crystal, space group, case, functional, remark, result, experimental value
MnNi2Si, "Fm-3m, no. 225", -, DFT-PBEsol, -, average volume per atom 11.1 Å³/atom, -
Zr, Fm-3m, -, PET-OMat-S (machine-learned potential), -, bulk modulus B0 83 GPa, "Zr (hcp, P63/mmc): bulk modulus = 94.9 GPa"
ScAuGe, "P63mc, no. 186", -, DFT-PBEsol, -, average volume per atom 18.3 Å³/atom, volume = 18.34 Å³/atom (diffraction)
WSSe, "R3m, no. 160", -, HSE06@PBE, -, theoretical minimum direct band gap 2.315 eV, "WSSe (alloy, P63/mmc): optical gap = 1.77 eV (1 layer, micro-photoluminescence peak)"
PbTaO3, "Pm-3m, no. 221", -, DFT (LDA), -, minimum optical phonon frequency ω_min at the Γ point (imaginary modes negative) 49.24 cm-1, -
β-tin Si, I41/amd, -, DFT (LDA), -, mean density of states in a window of roughly ±0.2 eV centred on EF 0.354 states/eV per atom; Fermi velocity averaged over the Fermi surface 12.67 10⁵ m/s, -
CoNiBr4, -, 2D sheet, DFT-PBE, -, vacuum work function 5.94 eV, -
LiLa4AuO8, "Cmmm, no. 65", -, DFT-PBEsol, -, unit-cell edge length a 5.714 Å; unit-cell parameter b 12.37 Å; c 5.714 Å; mass density 7.298 g/cm^3; ⟨dNN⟩ 2.219 Å; shortest Au nearest-neighbour distance 2.008 Å, "a = 5.762, b = 12.466, c = 5.768 Å (diffraction, on the paper's own axes)"
In2Ga2NAs3, "Pm, no. 6", "+1% biaxial strain in (100), no Poisson relaxation", DFT-PBEsol, -, ⟨dNN⟩ 2.307 Å; shortest In nearest-neighbour distance 2.186 Å; longest In bond length in the first coordination shell 2.224 Å, -
YAl2Si2, "P-3m1, no. 164", -, DFT-PBE, -, mean density of states in a window of roughly ±0.2 eV centred on EF 0.326 states/eV per atom, -
GeScSbTe4, -, 2D sheet, DFT-PBE, -, theoretical minimum direct band gap 0.176 eV, -
NiCu2Al, "P2/m, no. 10", +2.4% equibiaxial strain in (010), DFT-PBEsol, -, average volume per atom 12.0 Å³/atom, -
In2AsP, P-4m2, +2.4% biaxial strain in the (001) plane, PET-OMAD-S (machine-learned potential), without LO-TO splitting, highest optical phonon frequency at Γ 290 cm-1, -
WS2, -, "2D sheet, -0.8% equibiaxial in-plane strain", WC, -, ionization energy 5.71 eV, -
Ti2MoN3, "P-3m1, no. 164", -, MACE-MPA-0 (machine-learned potential), -, bulk modulus B0 254 GPa, -
LiBiV4O12, P-1, at 5 GPa, DFT-PBEsol, doubtful, electron effective mass m* 1.89 m₀, -
zinc-blende GaP, "F-43m, no. 216", -, PBE+D3(BJ), -, average volume per atom 20.5 Å³/atom, volume = 20.24 Å³/atom (diffraction)
NbMoRuCo, Pmmm, -1.2% biaxial strain in the (001) plane, DFT-PBE, -, mean density of states in a window of roughly ±0.2 eV centred on EF 1.060 states/eV per atom; Fermi velocity averaged over the Fermi surface 4.358 10⁵ m/s; direction-averaged in-plane stress σip (positive for tension) -3.038 GPa, -
In5Al2P2As5, "R3m, no. 160", +1% axial strain in the [0001] direction, DFT-PBEsol, -, mean transverse normal strain -0.226 %, -
tetragonal ZnV2O4, -, +1.2% axial strain in the [110] direction, DFT-PBE, -, mean transverse normal strain -0.458 %, -
Co2Ni2CuPd, "P3m1, no. 156", -2% axial strain in the [0001] direction, EAM (force field), -, average volume per atom 11.9 Å³/atom, -
chalcopyrite AgGaS2, I-42d, -, DFT-PBEsol, -, theoretical minimum direct band gap 0.918 eV, band gap = 2.73 eV
Ni4TiSnO8, "F-43m, no. 216", -, DFT (LDA), not the ground state, maximum atom-resolved spin moment 1.488 μ_B, -
AgCu3Ni2Sn2, "Amm2, no. 38", pressure: 8 GPa, DFT-PBE, -, average volume per atom 14.0 Å³/atom, -
Bi2Mn2O3Se2, "I4/mmm, no. 139", +3% axial strain in the [100] direction, DFT (LDA), not the ground state, mean density of states in a window of roughly ±0.2 eV centred on EF 0.407 states/eV per atom; spin polarisation in the vicinity of the Fermi level -0.80 %; maximum atom-resolved spin moment 3.708 μ_B, -
Hf4Nb, P-3m1, at 2 GPa, PET-OMat-S (machine-learned potential), -, average volume per atom 21.4 Å³/atom, -
SrCeO3, "P3m1, no. 156", -1% equibiaxial strain in (0001), DFT-PBE, without LO-TO splitting, highest optical phonon frequency at Γ 499 cm-1, -
TaNb3S8, "P3m1, no. 156", -, DFT-PBE, doubtful: it includes the strain energy of another functional's geometry, formation energy -1.07 eV per atom, -
B20 RuGe, P213, -1% biaxial strain in the (111) plane, DFT-PBE, -, total energy per atom referenced to zero strain 3.677 meV per atom; direction-averaged in-plane stress σip (positive for tension) -3.725 GPa, -
HfTe2, "P-3m1, no. 164", -3% axial strain in the [1-100] direction, PBE+D3(BJ), -, minimum optical phonon frequency ω_min at the Γ point (imaginary modes negative) 103.4 cm-1, -
PtCo3Ge2Si2, "Pm, no. 6", pressure: 12 GPa, rSCAN, "doubtful: the average over energy may be far from the value at the Fermi level itself, and can even change the other way", mean density of states in a window of roughly ±0.2 eV centred on EF 0.308 states/eV per atom, -
TiCoAl2, I4/mmm, -, DFT-PBE, -, magnetization M 0.33 Bohr magnetons per atom, -